DFT results

Within evGW@r2SCAN, hexagonal Ga2S3 (P61) (-2% biaxial strain in the (0001) plane) is found to have a calculated Eg of 3.75 eV. In the lab, unstrained Ga2S3 (Cc) shows a band gap of 2.8 eV.

Within GGA-PBEsol, NaAlSe₂ (#122) is found to have an average volume per atom of 25.8 A^3/atom. When NaAlSe2 (C2/c) is measured, the volume is 24.88 Å³/atom (diffraction).

Within MS0, AgSc2AsSe2 (I-4m2) is found to have an average volume per atom of 28.1 A^3/atom.

Within r2SCAN meta-GGA, beta-beryllium oxide (remark: without LO-TO splitting) is found to have an ω_max(Γ) of 996 cm⁻¹. Measurements on BeO (bromellite, P63mc) find a highest zone-centre phonon of 1097 cm⁻¹ (Raman).

Within HSE06 hybrid DFT, TiV2Ga3 (Cmmm) (+1.2% uniaxial strain along [010]) is found to have a calculated Eg of 0.00 eV.

Within GGA-PBEsol, SrLaInSn (#216) is found to have an electronic density of states near the Fermi level (within about 0.2 eV) of 0.668 states/eV per atom, an average Fermi velocity of 5.367 10⁵ m/s, a shear modulus (VRH average) of 18.97 GPa, an isotropic Young's modulus in the Voigt–Reuss–Hill (VRH) scheme of 49.78 GPa, a C11 of 53.27 GPa and a C12 of 39.60 GPa.

Within r2SCAN meta-GGA, Ag₂HgGeTe₄ (#121) is found to have a ΔEf of -0.12 eV atom⁻¹.

Within AM05, rock-salt strontium selenide (-3.6% biaxial strain parallel to (001)) is found to have a total energy per atom referenced to zero strain of 30.76 meV/atom and a mean biaxial stress (tension positive) of -5.049 GPa.

In₂Ge₂ScGaTe₆ (#5) was studied in r2SCAN meta-GGA (remark: doubtful: the cell and its end members may not have kept one structure), where its formation energy referenced to the Imm2 phases of InGeGaTe₃ and InGeScTe₃ equals -10.33 meV/atom.

InAlO₃ (#194) (at 3 GPa) was studied in rSCAN, where its calculated Eg equals 3.15 eV.

Within r2SCAN meta-GGA, rock-salt MgSe (Fm-3m) (-1% uniaxial strain along [111]) is found to have a lattice parameter along the a axis of 5.453 Å, a crystallographic density Dx of 4.230 g/cm3, a mean nearest-neighbour (NN) spacing of 2.727 Å, a distance from magnesium to the closest atom in its first coordination shell of 2.727 Å, a maximum first-shell bond length around magnesium of 2.727 Å and an average lateral strain of 0.213 %. Experiment gives unstrained MgSe (rock salt, Fm-3m) a density of 4.21 g/cm³. Experiment gives unstrained MgSe (rock-salt, Fm-3m) a = 5.45 Å (298 K).

Ti₆O (#65) was studied in r2SCAN meta-GGA, where its ΔEf equals -0.88 eV atom⁻¹.

ilmenite-type sodium niobate was studied in GGA-PBEsol, where its ε(0) equals 14.5. Experiment gives NaNbO3 (Pbcm) a static permittivity of 600 (single crystal).

V2WMo (Fm-3m) (at 6 GPa) was studied in r2SCAN meta-GGA, where its electronic density of states near the Fermi level (within about 0.2 eV) equals 0.724 states/eV per atom and its average Fermi velocity equals 6.217 10⁵ m/s.

ZrAuPdAl (#216) was studied in r2SCAN+SOC, where its average volume per atom equals 17.2 A^3/atom.

Sc₃O (#182) was studied in GGA-PBEsol, where its ρ(300 K) equals 82.5 micro-ohm cm.

Within GGA-PBEsol, Cr3Si (Pm-3n) (-1.2% biaxial strain in the (001) plane) (remark: without LO-TO splitting) is found to have an ω_max(Γ) of 447 cm⁻¹.

Within GGA-PBEsol, DyPdBi (#216) (remark: not the ground state) is found to have an electronic density of states near the Fermi level (within about 0.2 eV) of 2.867 states/eV per atom, an average Fermi velocity of 0.530 10⁵ m/s, a spin polarization near the Fermi level of -93.50 % and a largest local spin magnetic moment μ_spin of 4.748 Bohr magnetons.

Within HSE06 hybrid DFT, In2Al3GaAs4P2 (Cm) is found to have a formation energy referenced to the P3m1 phases of InAl₂As₂P and InGa₂As₂P of -2.638 meV/atom.

Within MS2, LiGaC (#216) is found to have an average volume per atom of 10.3 A^3/atom.

Within HISS, Ca₃VO₄ (#13) is found to have a total magnetic moment per atom of 0.00 μ_B/atom.

Within DFT-LDA, LaRhNiZn (R3m) is found to have an electronic density of states near the Fermi level (within about 0.2 eV) of 0.568 states/eV per atom and an average Fermi velocity of 4.334 10⁵ m/s.

Within r2SCAN meta-GGA, ordered Rb₀.₅Cs₀.₅YS₂ (#187) is found to have a lowest Γ-point phonon frequency excluding acoustic modes (imaginary reported as negative) of 46.08 cm⁻¹.

Within HISS, AlNb2W3 (P4/mmm) is found to have an electronic density of states near the Fermi level (within about 0.2 eV) of 0.512 states/eV per atom, a shear modulus (VRH average) of 91.57 GPa, an isotropic Young's modulus in the Voigt–Reuss–Hill (VRH) scheme of 244.4 GPa, a C11 of 374.6 GPa, a C12 of 195.2 GPa and a C13 of 154.7 GPa.

TiW₅Sb₂ (#115) was studied in SG4, where its average volume per atom equals 16.4 A^3/atom.

delafossite PdCoO₂ (#166) (uniaxial strain ∥ [1-100]: +1.5%) was studied in GGA-PBEsol (remark: without LO-TO splitting), where its ω_max(Γ) equals 685 cm⁻¹. Measurements on unstrained PdCoO2 (delafossite, R-3m) find a highest zone-centre phonon of 730 cm⁻¹ (single crystal).

Within LAK, In₃O₄I (#123) (remark: doubtful: it includes the strain energy of another functional's geometry) is found to have a ΔEf of -1.50 eV atom⁻¹.

ordered Cs₀.₅K₀.₅ZnP (#164) was studied in PET-OMat-S (machine-learned potential), where its average volume per atom equals 27.1 A^3/atom.

Within B1WC, LaGaSe₂ (#4) (+1% biaxial strain parallel to (001)) is found to have a calculated Eg of 1.30 eV.

CdMg₆S₇ (#160) was studied in r2SCAN meta-GGA, where its calculated Eg equals 2.90 eV.

ordered In₀.₄Al₀.₆As₀.₆P₀.₄ (#160) (+0.5% biaxial strain parallel to (0001)) was studied in GFN1-xTB (tight binding), where its average volume per atom equals 23.4 A^3/atom.

Within GGA-PBEsol, cadmium oxide (#186) is found to have a lowest Γ-point phonon frequency excluding acoustic modes (imaginary reported as negative) of 35.51 cm⁻¹.